| Compound | Symmetry | Case | Functional | Remark | net magnetic moment μ [μB/atom] | observed |
|---|---|---|---|---|---|---|
| Fe5Co2Ni | R3m | +3.6% biaxial strain in the (0001) plane | r²SCAN | - | 2.36 | - |
| triclinic titanium vanadium telluride (Ti2VTe4) | P-1, no. 2 | - | GGA-PBEsol | - | 0.00 | - |
| rhombohedral Mg-Mn-Ru compound MgMnRu2 | R-3m, no. 166 | +1.5% equibiaxial strain in (0001) | r²SCAN | - | 0.00 | - |
| B2 MnPd | - | - | MS1 | not the ground state | 2.30 | - |
| tetragonal Ti2Mn2Ir2AlGe | P-4m2, no. 115 | - | r²SCAN | - | 0.12 | - |
| Co4Pd5PtNi2 | P1 | P1 order with 25% unlike pairs | GGA-PBEsol | - | 0.90 | - |
| monoclinic niobium manganese sulfide (NbMn2S6) | C2/m, no. 12 | - | r2SCAN+rVV10 | - | 0.58 | - |
| SrMn2F6 | P-31m | - | GGA-PBEsol | - | 1.11 | - |
| La2NiO4 | I4/mmm | +2% biaxial strain in the (001) plane | r²SCAN | - | 0.29 | - |
| cubic Nb-Ni compound NbNi7 | Fm-3m, no. 225 | constrained to the NbRh7 lattice | GGA-PBEsol | - | 0.27 | - |
| B20 manganese monogermanide | - | +3% strain along the [001] axis, no transverse cell relaxation | HSE | - | 1.46 | unstrained MnGe (B20, P213): saturation moment per atom = 0.95 μB (in a saturating field, 5 K, approximate; field-induced technical saturation above about 13 T, helimagnet, magnetization curves) |
| tetragonal Cs2NaVClF5 | I4mm, no. 107 | opposite spins on successive (101) layers | r²SCAN | - | 0.00 | - |
| monoclinic Fe-Ga compound Fe7Ga3 | C2/m, no. 12 | - | GGA-PBEsol | - | 1.53 | - |
| tetragonal Cr-Mn-Pt compound CrMnPt6 | P4/mmm, no. 123 | - | r²SCAN | - | 0.99 | - |
| monoclinic Mn-Pd-Ni compound Mn2Pd3Ni | C2/m, no. 12 | - | r2SCAN+SOC | - | 1.64 | - |
| NpTe | Fm-3m | - | LDA | - | 2.19 | - |
| trigonal vanadium platinum sulfide (VPt2S6) | P-3m1, no. 164 | - | rev-vdW-DF2+SOC | - | 0.12 | - |
| monoclinic cesium titanium selenide (CsTiSe2) | C2/c, no. 15 | -2% equibiaxial strain in (100) | MGGAC | - | 0.25 | - |
| UCuSn | P63/mmc | +3% biaxial strain in the (0001) plane | GGA-PBEsol | - | 0.87 | - |
| tetragonal cobalt nickel silicide (Co4NiSi5) | P4/m, no. 83 | - | SOGGA | - | 0.06 | - |
| tetragonal Sm4SbSe3 | I4/mmm, no. 139 | -1% equibiaxial strain in (001) | HSE | doubtful: the cells may be in different spin or electronic states, so their differences needn't come from the stated change | 2.88 | - |
| L21 MnNi2Sb | - | +1% uniaxial strain parallel to [001] | LDA | - | 1.00 | unstrained MnNi2Sb (Fm-3m): saturation moment per atom = 0.805 μB (low-temperature magnetization) |
| tetragonal LaMnNP | P4/nmm, no. 129 | opposite spins on successive (110) layers | LDA | - | 0.00 | - |
| tetragonal Dy-Co-Ga compound DyCoGa5 | P4/mmm, no. 123 | - | PBEsol+SOC | - | 0.64 | - |
| monoclinic C4H12Br4CuN2 | C2/c, no. 15 | pressure: 9 GPa | MS0 | - | 0.04 | - |
| hexagonal titanium platinum germanide (TiPt6Ge6) | P6/mmm, no. 191 | - | HSE | - | 0.12 | - |
| monoclinic Mn2CP2O2 | C2/m, no. 12 | - | r2SCAN+rVV10 | - | 0.00 | - |
| monoclinic Mn-Co-Pd compound MnCoPd2 | C2/m, no. 12 | constrained to the MnCoNi2 lattice | LDA | - | 0.00 | - |
| tetragonal Cr-Mn-Pd compound CrMnPd6 | P4/mmm, no. 123 | constrained to the CrMnNi6 lattice | TPSS | - | 0.74 | - |
| Ni2PdAl | P4/mmm | - | PBEsol+SOC | - | 0.15 | - |
| tetragonal cerium ruthenium arsenide (CeRu2As2) | I4/mmm, no. 139 | +1% equibiaxial strain in (001) | PBEsol+SOC | - | 0.09 | unstrained CeRu2As2 (I4/mmm): saturation moment per atom = 0.234 μB (powder, in a saturating field, along c, 2 K, high-field magnetisation along the easy axis) |
| Co3Ni | P-6m2 | -0.5% biaxial strain in the (0001) plane | PBEsol+SOC | - | 1.38 | - |